Calculated properties

T2-Mo<sub>5</sub>B<sub>2</sub>Si by PBEsol → lattice parameter a 5.998 angstrom, lattice parameter c 11.02 angstrom, density ρ 8.871 g/cm3, avg. NN distance r<sub>NN</sub> 2.290 angstrom, shortest B–neighbor distance in the first coordination shell 2.063 angstrom, distance from boron to the furthest atom in its first coordination sphere 2.384 angstrom; vs experiment: a = 6.027, c = 11.067 Å, density 8.81 g/cm³ (T2)
monoclinic Mo<sub>2</sub>WTaSe<sub>8</sub> (space group Cm, monoclinic), uniaxially strained by +1.5% along [010] by PBE+D3(BJ) → lattice parameter a 25.84 angstrom, b-axis lattice constant 3.367 angstrom, lattice parameter c 5.735 angstrom, density ρ 8.111 g/cm3, avg. NN distance r<sub>NN</sub> 2.541 angstrom, shortest Ta–neighbor distance in the first coordination shell 2.566 angstrom
orthorhombic NbLa<sub>3</sub>O<sub>7</sub> (space group Cmcm, orthorhombic), biaxial ε<sub>∥</sub> = +3%, (001) plane by PBE → lattice parameter a 11.54 angstrom, b-axis lattice constant 7.863 angstrom, lattice parameter c 7.691 angstrom, density ρ 5.918 g/cm3, avg. NN distance r<sub>NN</sub> 2.193 angstrom, shortest La–neighbor distance in the first coordination shell 2.400 angstrom; vs experiment: NbLa3O7 (Cmcm): a = 11.167, b = 7.629, c = 7.753 Å (diffraction, on the paper's own axes)
Ba2ZrSnO6 (space group P4/mmm) by PBEsol → lattice parameter a 4.166 angstrom, lattice parameter c 8.260 angstrom, density ρ 6.726 g/cm3, avg. NN distance r<sub>NN</sub> 2.238 angstrom
InN, biaxial ε<sub>∥</sub> = +0.5%, (0001) plane by PBEsol → lattice parameter a 3.549 angstrom, lattice parameter c 5.680 angstrom, density ρ 6.906 g/cm3, avg. NN distance r<sub>NN</sub> 2.158 angstrom, shortest N–neighbor distance in the first coordination shell 2.158 angstrom, distance from nitrogen to the furthest atom in its first coordination sphere 2.164 angstrom; vs experiment: unstrained InN (P63mc): a = 3.548, c = 5.703 Å, density 6.81 g/cm³ (298 K)
wurtzite BP by PBE+D3(BJ) → lattice parameter a 3.170 angstrom, lattice parameter c 5.259 angstrom, density ρ 3.031 g/cm3, avg. NN distance r<sub>NN</sub> 1.947 angstrom, minimum distance from B to any other atom 1.947 angstrom; vs experiment: BP (sphalerite, F-43m): density 2.89 g/cm³ (300 K, pycnometry)
Al2AsSb (space group R3m), +0.8% biaxial strain in the (0001) plane by PBE → lattice parameter a 4.264 angstrom, lattice parameter c 20.69 angstrom, density ρ 3.833 g/cm3, avg. NN distance r<sub>NN</sub> 2.549 angstrom, shortest Al–neighbor distance in the first coordination shell 2.489 angstrom, distance from aluminum to the furthest atom in its first coordination sphere 2.691 angstrom
ZrTa3AlC5 (space group R3m), -2.25% uniaxial strain along [0001] by LDA → lattice parameter a 3.153 angstrom, lattice parameter c 37.46 angstrom, density ρ 11.14 g/cm3, avg. NN distance r<sub>NN</sub> 2.196 angstrom, shortest Ta–neighbor distance in the first coordination shell 2.185 angstrom, distance from tantalum to the furthest atom in its first coordination sphere 2.209 angstrom
PbSi3C2Ge2 (space group Cmm2), -1% uniaxial strain along [001] by r2SCAN → lattice parameter a 6.364 angstrom, b-axis lattice constant 7.929 angstrom, lattice parameter c 5.318 angstrom, density ρ 5.702 g/cm3, avg. NN distance r<sub>NN</sub> 2.105 angstrom, shortest Pb–neighbor distance in the first coordination shell 2.499 angstrom
tetragonal AlGa<sub>2</sub>PAs<sub>2</sub> (space group I-4m2, tetragonal) by PBEsol → lattice parameter a 3.956 angstrom, lattice parameter c 16.76 angstrom, density ρ 4.396 g/cm3, avg. NN distance r<sub>NN</sub> 2.411 angstrom
orthorhombic MoW<sub>2</sub>O<sub>9</sub> (space group Cmmm, orthorhombic), biaxial ε<sub>∥</sub> = +1%, (001) plane by PBE → lattice parameter a 7.534 angstrom, b-axis lattice constant 13.02 angstrom, lattice parameter c 3.825 angstrom, density ρ 5.378 g/cm3, avg. NN distance r<sub>NN</sub> 1.921 angstrom, shortest W–neighbor distance in the first coordination shell 1.912 angstrom
cubic RuSe<sub>2</sub> (space group Pa-3, cubic) by PBE → lattice parameter a 5.999 angstrom, density ρ 7.971 g/cm3, avg. NN distance r<sub>NN</sub> 2.495 angstrom; vs experiment: a = 5.93 Å (C2 (pyrite type), diffraction), density 8.25 g/cm³ (pyrite)
cubic SnNiCuAg (space group F-43m, cubic) by PBEsol → lattice parameter a 6.204 angstrom, density ρ 9.705 g/cm3, avg. NN distance r<sub>NN</sub> 2.686 angstrom
tetragonal Hf<sub>2</sub>PbCaO<sub>6</sub> (space group P4/mmm, tetragonal) by PBEsol → lattice parameter a 4.082 angstrom, lattice parameter c 8.172 angstrom, density ρ 8.540 g/cm3, avg. NN distance r<sub>NN</sub> 2.201 angstrom, minimum distance from Pb to any other atom 2.886 angstrom
monoclinic SnGeSi<sub>2</sub>O<sub>8</sub> (space group C2, monoclinic), biaxial ε<sub>∥</sub> = +1.2%, (100) plane by PBE → lattice parameter a 7.250 angstrom, b-axis lattice constant 7.354 angstrom, lattice parameter c 7.446 angstrom, density ρ 3.141 g/cm3, avg. NN distance r<sub>NN</sub> 1.675 angstrom, shortest Si–neighbor distance in the first coordination shell 1.636 angstrom
orthorhombic Ni<sub>3</sub>CoSi<sub>8</sub> (space group Cmmm, orthorhombic), uniaxially strained by +1.5% along [001] by PBE → lattice parameter a 7.660 angstrom, b-axis lattice constant 10.67 angstrom, lattice parameter c 3.890 angstrom, density ρ 4.800 g/cm3, avg. NN distance r<sub>NN</sub> 2.326 angstrom, shortest Si–neighbor distance in the first coordination shell 2.308 angstrom
monoclinic Mo<sub>2</sub>TiHfC<sub>4</sub> (space group C2/m, monoclinic) by r2SCAN → lattice parameter a 10.39 angstrom, b-axis lattice constant 3.094 angstrom, lattice parameter c 5.436 angstrom, density ρ 8.985 g/cm3, avg. NN distance r<sub>NN</sub> 2.153 angstrom, conventional unit cell angle β 99.50 degrees
monoclinic Pt<sub>4</sub>GeSi<sub>3</sub> (space group Pm, monoclinic), uniaxially strained by +1% along [100] by PBEsol → lattice parameter a 5.686 angstrom, b-axis lattice constant 3.613 angstrom, lattice parameter c 5.945 angstrom, density ρ 12.74 g/cm3, avg. NN distance r<sub>NN</sub> 2.434 angstrom, shortest Ge–neighbor distance in the first coordination shell 2.507 angstrom
monoclinic SnPb<sub>2</sub>SeTe<sub>2</sub> (space group Cm, monoclinic) by r2SCAN → lattice parameter a 23.41 angstrom, b-axis lattice constant 4.494 angstrom, lattice parameter c 7.888 angstrom, density ρ 7.356 g/cm3, avg. NN distance r<sub>NN</sub> 3.036 angstrom, conventional unit cell angle β 109.4 degrees
wurtzite GaP (space group P6<sub>3</sub>mc, hexagonal) by PBE → lattice parameter a 3.880 angstrom, lattice parameter c 6.392 angstrom, density ρ 4.013 g/cm3, avg. NN distance r<sub>NN</sub> 2.380 angstrom; vs experiment: GaP (P63mc): a = 3.842, c = 6.335 Å (nanostructure, synchrotron X-ray diffraction); GaP (zinc blende, F-43m): density 4.138 g/cm³
hexagonal MnTe by PBE → lattice parameter a 4.100 angstrom, lattice parameter c 6.446 angstrom, density ρ 6.462 g/cm3, avg. NN distance r<sub>NN</sub> 2.863 angstrom, shortest Mn–neighbor distance in the first coordination shell 2.863 angstrom, distance from manganese to the furthest atom in its first coordination sphere 3.223 angstrom; vs experiment: a = 4.164, c = 6.726 Å (diffraction), density 6 g/cm³ (hexagonal, 298 K)
Ba3BPO7 (space group P63mc), -1.5% uniaxial strain along [0001] by r2SCAN → lattice parameter a 5.540 angstrom, lattice parameter c 14.48 angstrom, density ρ 4.883 g/cm3, avg. NN distance r<sub>NN</sub> 1.769 angstrom, shortest O–neighbor distance in the first coordination shell 1.392 angstrom, distance from oxygen to the furthest atom in its first coordination sphere 1.540 angstrom; vs experiment: unstrained Ba3BPO7 (hexagonal, P63mc): density 4.883 g/cm³ (calculated from X-ray cell); unstrained Ba3BPO7 (P63mc): a = 5.49, c = 14.755 Å
hexagonal Ni<sub>6</sub>As<sub>2</sub>P (space group P-6, hexagonal), biaxial ε<sub>∥</sub> = +2.25%, (0001) plane by PBEsol → lattice parameter a 6.080 angstrom, lattice parameter c 3.331 angstrom, density ρ 8.302 g/cm3, avg. NN distance r<sub>NN</sub> 2.286 angstrom, shortest Ni–neighbor distance in the first coordination shell 2.224 angstrom, distance from nickel to the furthest atom in its first coordination sphere 2.885 angstrom
tetragonal NiCoBi<sub>2</sub>O<sub>6</sub> (space group P4mm, tetragonal), uniaxially strained by +2% along [001] by rev-vdW-DF2 → lattice parameter a 3.696 angstrom, lattice parameter c 8.595 angstrom, density ρ 8.931 g/cm3, avg. NN distance r<sub>NN</sub> 1.983 angstrom, shortest Co–neighbor distance in the first coordination shell 1.832 angstrom, distance from cobalt to the furthest atom in its first coordination sphere 1.877 angstrom
monoclinic TiRuPt<sub>2</sub>Si<sub>4</sub> (space group Pm, monoclinic), at 12 gigapascals by PBE → lattice parameter a 5.618 angstrom, b-axis lattice constant 3.126 angstrom, lattice parameter c 6.397 angstrom, density ρ 9.628 g/cm3, avg. NN distance r<sub>NN</sub> 2.431 angstrom, average of the 10 shortest interatomic distances from the Ti site 2.677 angstrom
monoclinic Cu<sub>4</sub>AgAs<sub>3</sub>S<sub>4</sub> (space group Pm, monoclinic) by PBE → lattice parameter a 5.465 angstrom, b-axis lattice constant 3.875 angstrom, lattice parameter c 11.44 angstrom, density ρ 4.918 g/cm3, avg. NN distance r<sub>NN</sub> 2.281 angstrom, conventional unit cell angle β 94.79 degrees
tetragonal Al<sub>4</sub>PbCaTe<sub>8</sub> (space group P422, tetragonal) by PBE → lattice parameter a 8.215 angstrom, lattice parameter c 6.757 angstrom, density ρ 5.010 g/cm3, avg. NN distance r<sub>NN</sub> 2.765 angstrom
monoclinic Si<sub>8</sub>CGe<sub>7</sub> (space group C2, monoclinic), biaxial ε<sub>∥</sub> = +1.5%, (001) plane by r2SCAN → lattice parameter a 12.20 angstrom, b-axis lattice constant 5.469 angstrom, lattice parameter c 10.72 angstrom, density ρ 3.875 g/cm3, avg. NN distance r<sub>NN</sub> 2.257 angstrom, shortest Si–neighbor distance in the first coordination shell 1.981 angstrom
2H-WSe<sub>2</sub> (space group P6<sub>3</sub>/mmc, hexagonal), uniaxially strained by -1.2% along [0001] by PBE+D3(BJ) → lattice parameter a 3.283 angstrom, lattice parameter c 12.63 angstrom, density ρ 9.623 g/cm3, avg. NN distance r<sub>NN</sub> 2.535 angstrom, shortest Se–neighbor distance in the first coordination shell 2.535 angstrom, distance from selenium to the furthest atom in its first coordination sphere 2.535 angstrom; vs experiment: unstrained WSe2 (P63/mmc): density 9.32 g/cm³; unstrained WSe2 (hexagonal, P63/mmc): a = 3.28, c = 12.98 Å
MoW<sub>2</sub>S<sub>6</sub>, nanosheet, uniaxial Δa/a<sub>0</sub> = +1.2%, with a the shortest lattice vector by PBEsol → lattice parameter a 3.182 angstrom, b-axis lattice constant 16.30 angstrom, avg. NN distance r<sub>NN</sub> 2.393 angstrom, thickness d from the bottommost to the topmost atom 3.123 angstrom, shortest W–neighbor distance in the first coordination shell 2.387 angstrom, distance from tungsten to the furthest atom in its first coordination sphere 2.406 angstrom
tetragonal PbTiO3 (space group P4mm), -0.75% uniaxial strain along [001] by PBE → lattice parameter a 3.847 angstrom, lattice parameter c 4.725 angstrom, density ρ 7.196 g/cm3, avg. NN distance r<sub>NN</sub> 1.994 angstrom, shortest Ti–neighbor distance in the first coordination shell 1.747 angstrom, distance from titanium to the furthest atom in its first coordination sphere 1.747 angstrom; vs experiment: unstrained PbTiO3 (P4mm): density 7.72 g/cm³ (ceramic); unstrained PbTiO3 (tetragonal perovskite (E2_1), P4mm): a = 3.9, c = 4.14 Å
Ti<sub>2</sub>CGe MAX phase (space group P6<sub>3</sub>/mmc, hexagonal) by PBE → lattice parameter a 3.091 angstrom, lattice parameter c 13.00 angstrom, density ρ 5.570 g/cm3, avg. NN distance r<sub>NN</sub> 2.282 angstrom; vs experiment: a = 3.079, c = 12.93 Å (H-phase, X-ray diffraction), density 5.64 g/cm³ (H-phase, hexagonal, X-ray)